## Mg4CePtAg2 in No. 166, -1.5% strain along [11-20], no Poisson relaxation
PBEsol results
magnetic moment per atom: 0.13 μB per atom

## In2AlNAs2 in No. 8
PBE results
computed E_gap: 0.00 eV

## CdZnSSe in P3m1, -1.2% biaxial strain in the (0001) plane
Stillinger-Weber (force field) results
mean atomic volume: 23.4 Å³ per atom

## InAlPAs in R3m, -1.5% biaxial strain in the (0001) plane
SevenNet-l3i5 (machine-learned potential) results
energy relative to the unstrained structure: 4.432 meV/atom
mean in-plane stress σ_∥ (positive = tensile): -1.951 GPa

## HfVO4 in P4/mmm
PBEsol results
mean atomic volume: 9.6 Å³ per atom

## KZnLaH6 in No. 156, applied [0001]–[1-100] shear of +4.5%
PBEsol results
min. optical phonon freq. at Γ (imag. as negative): 115.1 1/cm
average ε_∞: 6.955

## PdCd2Al in No. 6
PBEsol results
mean atomic volume: 18.3 Å³ per atom

## CsMgF3 in Pm-3m, +2.4% biaxial strain in the (001) plane
PBEsol results
energy relative to the unstrained structure: 4.754 meV/atom
mean in-plane stress σ_∥ (positive = tensile): 2.426 GPa

## Ga4P3As in No. 38, under 3 GPa pressure
PBE results
computed direct band gap: 1.326 eV

## Hf4WSi5 in R-3m
r2SCAN results
mean atomic volume: 18.3 Å³ per atom

## Sr2MnNiO6 in No. 123
PBEsol results
DOS within ~0.2 eV of E_F: 0.775 states/eV per atom
largest on-site spin moment: 2.279 Bohr magnetons

## Cd3S2Se in No. 156, -2% (10-10) biaxial strain
Stillinger-Weber (force field) results
energy relative to the unstrained structure: 8.221 meV/atom
mean in-plane stress σ_∥ (positive = tensile): -2.615 GPa

## Ce2S2Te in No. 164
r2SCAN results
largest on-site spin moment: 0.965 Bohr magnetons

## Cd4HgTe5 in No. 160
AM05 results
remark: doubtful: it includes the strain energy of another functional's geometry
formation energy per atom: -0.35 eV per atom

## Al2BP3 in No. 20, C2 configuration
PET-OMAD-S (machine-learned potential) results
mean atomic volume: 17.0 Å³ per atom

## Al3PAs2 in No. 156
PET-OMAD-S (machine-learned potential) results
min. optical phonon freq. at Γ (imag. as negative): 45.33 1/cm

## KMnP in No. 129, +3% (001) biaxial strain
PET-OMat-S (machine-learned potential) results
remark: not the ground state
mean atomic volume: 26.8 Å³ per atom
expt.: unstrained KMnP (P4/nmm): volume 23.36 Å³/atom (diffraction)

## rutile-type cobalt(II) fluoride
MACE-MPA-0 (machine-learned potential) results
min. optical phonon freq. at Γ (imag. as negative): 77.64 1/cm

## InAlPSb in No. 156, fixed InAlAsSb cell
PBEsol results
incompressibility: 46 GPa

## ZnSiPAs in No. 156
PBEsol results
density: 4.076 g/cm³
average nearest-neighbour interatomic distance: 2.284 angstrom
a-axis length: 3.843 angstrom
lattice constant c: 6.351 angstrom
average distance from the Si site to its 4 nearest neighbors: 2.387 angstrom

## cubic SrRuO3 in Pm-3m
PBEsol results
magnetic moment per atom: 0.33 μB per atom
expt.: SrRuO3 (orthorhombic perovskite, Pnma): saturation moment per atom 0.28 μB

## BiMnS3 in No. 12
HSE06 results
magnetic moment per atom: 0.00 μB per atom

## SrPbTi2O6 in No. 107
SevenNet-0 (machine-learned potential) results
C44: 59.61 GPa
Poisson's ratio from the Hill-averaged bulk and shear moduli: 0.241
polycrystalline P-wave velocity: 4.403 km/s
S-wave velocity of the polycrystalline material: 2.571 km/s
Debye temperature Θ_D from the average sound velocity: 361.5 K

## B2 ScRu
PBEsol results
a-axis length: 3.169 angstrom
density: 7.620 g/cm³
average nearest-neighbour interatomic distance: 2.744 angstrom
minimum first-shell coordination distance d_min of Sc: 2.744 angstrom
longest Sc bond length in the first coordination shell: 2.744 angstrom
expt.: a = 3.203 Å (diffraction), density 7.4 g/cm³ (B2)